{"formula": "ordered CdS0.6Se0.4", "sg": "I-4m2", "xc": "DFT-LDA", "remark": "doubtful: it includes the strain energy of another functional's geometry", "formation energy [eV per atom]": -0.6}
{"formula": "cubic perovskite strontium titanate", "case": "uniaxial strain ε = +2% along [001]", "experimental value": "unstrained SrTiO3 (cubic perovskite, Pm-3m): highest zone-centre phonon 546 cm⁻¹ (earlier experimental reports)", "xc": "PET-OMat-S (machine-learned potential)", "remark": "without LO-TO splitting", "highest zone-center phonon [cm⁻¹]": 510}